First-principles data

At the HSE level, ordered ZnGe₀.₅Si₀.₅As₂ (Pc) shows a theoretical VBM–CBM gap of 1.35 eV.

According to r²SCAN, tetragonal PtO has a V/N of 12.9 Å³ per atom. In the lab, it shows a volume of 12.34 Å³/atom (diffraction).

According to B3LYP, NaScTi₁₅O₃₂ (Pmm2) has a magnetic moment of 0.00 μB per atom.

According to r²SCAN, V₃S (I4̄2m) has a superconducting gap variation across the Fermi surface (r2SCAN, SOC-corrected where applicable) of 20 %, a defect-free London length λL calculated with r2SCAN, including the spin-orbit correction if any of 129 nm, an intrinsic coherence length ξ0 of 28 nm, a λep⟨(ħω)²⟩ in r²SCAN, including any correction for spin–orbit coupling of 475 meV² and a r2SCAN logarithmically averaged phonon energy ħω_log, with the spin-orbit coupling correction if any of 23.8 meV.

According to r²SCAN, Zn₄W₄Mo₃N₁₄ (P6̄m2) has a theoretical VBM–CBM gap of 0.66 eV.

According to r²SCAN, MgNiB₄ (Cmmm) has a bulk modulus of 194 GPa.

At the r²SCAN level, the (100) face of AlRe₃O₁₂ (Ia3̄) (remark: may be polar) shows a surface energy per unit area of 0.38 J/m^2.

At the r²SCAN level, LiPd₂Ga (I4/mmm) shows a V/N of 13.5 Å³ per atom.

According to r2SCAN's bands fitted to HSE06's (with spin-orbit coupling), HgGa₄P₄Se (R3m) has a HSE06+SOC band gap of the bands used of 1.52 eV.

At the r²SCAN level, K₂Tl₂Al₃Si₃O₁₂Cl (P23) shows a G-modulus of 32 GPa and a modulus of elasticity in tension of 86 GPa.

At the r²SCAN level, Zr5N4 (Cmmm) shows a bulk modulus of 226 GPa.

At the r²SCAN level, HfPtSi (F4̄3m) shows a formation enthalpy of -1.11 eV atom⁻¹.

According to HSE, Ga₂GeSe (R3m) has a formation enthalpy of -0.28 eV atom⁻¹.

At the r²SCAN level, the (100) face of tetragonal Zn₂TiO₄ shows a surface energy per unit area of 1.27 J/m^2.

At the r2SCAN+rVV10 level, the (101̄7) face of CsK₈Br (P3m1) shows a surface energy per unit area of 0.16 J/m^2.

According to r²SCAN, rock-salt SiC (Fm3̄m) (wavelength: 633, thickness: 10) has a difference in reflectivity between polarization directions at a wavelength of 633 nm of 0 points.

According to GGA-PBEsol, CaPt₂AuB (P4mm) has a line resistivity at 8 nm linewidth and 300 K (square cross-section) of 27.8 μΩ-cm.

At the r2SCAN+rVV10 level, ordered Sn₀.₅Ge₀.₅S (P2₁/m) shows a V/N of 22.9 Å³ per atom.

According to r²SCAN, NaAlO2 (I-42d) has a ρ_calc of 2.81 g/cm³, a decomposition energy ΔEd (compound minus competing phases) of 13 meV/atom and a cohesive energy of 5.39 eV atom⁻¹. When NaAlO2 (β, Pna21) is measured, the density is 2.74 g/cm³.

At the HSE06 with spin-orbit coupling where it matters, at 300 K level, Hg3V2O6 (P-1) (carriers: electrons) shows a m*_DOS,e (HSE06) of 0.88 m₀.

At the r²SCAN level, the (011) face of BeGaBO₄ (I2₁2₁2₁) shows an IP of 6.39 eV.

According to AMSET (on HSE06's bands), Tl₄Ge₈S₃ (R3̄m) (wavelength: 850, thickness: 1500, diameter: 20, bias: 2, gap: HSE06, bands: hse06) has an electron drift mobility in the photodiode of 569.0 cm²/Vs and a hole drift mobility in the photodiode of 52.0 cm²/Vs.

At the HSE level, CsNb₃O₈ (P2₁/m) shows a magnetic moment of 0.00 μB per atom.

According to r²SCAN, LaBiO₄ (Cmc2₁) has a ρ_calc of 7.59 g/cm³, a decomposition energy ΔEd (compound minus competing phases) of 47 meV/atom and a cohesive energy of 5.06 eV atom⁻¹.

According to SCAN, SrLaTiO₄ (I4mm) has a formation enthalpy of -3.40 eV atom⁻¹.

According to HSE, double perovskite Ba₂NiWO₆ has a HSE06 maximum zone-center phonon frequency without the non-analytical term correction of 833 cm^-1, a band strength A of the most intense infrared absorption with the HSE06 hybrid functional of 4943 km/mol per formula unit, a volume-normalised total infrared band strength at the HSE06 level of 79.45 km/mol per Å³, a HSE06-calculated ratio of the strongest infrared line's strength to the summed strength of all lines of 47 % and a HSE06 frequency of the most intense IR mode of 320 cm^-1. In the lab, it shows a highest zone-centre phonon of 816 cm⁻¹ (powder, Raman).

At the r²SCAN level, RbIr₂B₂ (I4/mmm) shows a G-modulus of 42 GPa and a modulus of elasticity in tension of 106 GPa.

At the r²SCAN level, ordered Ba₀.₅Sr₀.₅ThV₂O₆ (Pm) shows a ρ_calc of 7.39 g/cm³, a decomposition energy ΔEd (compound minus competing phases) of 29 meV/atom and a cohesive energy of 6.63 eV atom⁻¹.

According to HSE, MgZn2Sb2 (P-3m1) has a theoretical VBM–CBM gap of 0.00 eV.

According to r2SCAN+rVV10, AcTe₃ (Cmcm) has a formation enthalpy of -1.25 eV atom⁻¹.

At the HSE06 with spin-orbit coupling, on the junction's k-mesh level, chalcopyrite BeSnAs₂ (I4̄2d) shows a theoretical band gap of the junction material with spin-orbit coupling of 1.22 eV.

At the TASK level, willemite-II Si₃N₄ shows a theoretical min. direct gap minus Eg (TASK mGGA) of 0.21 eV.